Computed values

We ran GAM on FeMoAl (P-3m1) (remark: not the ground state) and found that its cell volume per atom is 14.0 A^3/atom.
When CoAl5 (Pmmm) is calculated with DFT (PBEsol) (remark: without LO-TO splitting), the highest Γ-point phonon frequency is 421 cm-1.
When Cs4AgI3 (Cmmm) (8 GPa) is calculated with r2SCAN meta-GGA, the lowest optical phonon frequency at Γ (imaginary shown as negative) is -46.60 cm-1.
We ran QSGW on H (Pa-3) (remark: doubtful: the pseudopotential, basis or grid may have caused an error) and found that its calculated electronic band gap is 16.25 eV. As measured, H2 (solid, P63/mmc) has a band gap of 15.0 eV (solid molecular hydrogen).
When Sn2GePb5 (Cmm2) (+3% biaxial strain in the (001) plane) is calculated with r2SCAN meta-GGA, the cell volume per atom is 38.5 A^3/atom.
We ran HSE06 hybrid DFT on scandium orthoniobate (C2/m) (in the AlNbO4 lattice) and found that its calculated minimum direct energy gap is 5.512 eV. In experiments on ScNbO4 (P2/c), the optical gap is 4.8 eV (from a fit with excitons, not a Tauc plot, at room temperature, by diffuse reflectance, on a powder).
We ran DFT (PBEsol) on LaZr2N3 (I4/mmm) and found that its cell volume per atom is 13.8 A^3/atom.
When ScCoIr2B2 (Cccm) ((010) in-plane biaxial strain of -2%) is calculated with HSE06 hybrid DFT (remark: doubtful: the differences between the cells may be largely numerical noise or rounding), the electronic DOS in a window of about ±0.4 eV centered on the Fermi energy is 0.247 states/eV per atom.